How well do first-principles methods describe KTlCl4 (I41/a)?

Lattice constant a
- calculated, HSE06 hybrid DFT: 7.019 Å
- calculated, GGA-PBEsol: 6.914 Å
- calculated, r2SCAN meta-GGA: 6.967 Å
- measured: 6.892 Å (diffraction)

Lattice constant c
- calculated, GGA-PBEsol: 15.12 Å
- calculated, HSE06 hybrid DFT: 15.7 Å
- calculated, r2SCAN meta-GGA: 15.21 Å
- measured: 15.327 Å (diffraction)

Volume
- calculated, WC: 30.52 Å³/atom
- calculated, PET-MAD-S 1.6 (machine-learned potential): 30.81 Å³/atom
- calculated, optB86b-vdW: 30.09 Å³/atom
- calculated, GGA-PBEsol: 30.12 Å³/atom
- calculated, TM: 29.28 Å³/atom
- calculated, PBEsol+D3(BJ): 28.05 Å³/atom
- calculated, r2SCAN meta-GGA: 30.59 Å³/atom
- calculated, r2SCAN+rVV10: 29.46 Å³/atom
- calculated, PET-OMat-S (machine-learned potential): 33.34 Å³/atom
- calculated, HSE06 hybrid DFT: 32.23 Å³/atom
- calculated, GGA-PBE: 33.34 Å³/atom
- calculated, PET-OMAD-S (machine-learned potential): 30.17 Å³/atom
- measured: 30.33 Å³/atom (diffraction)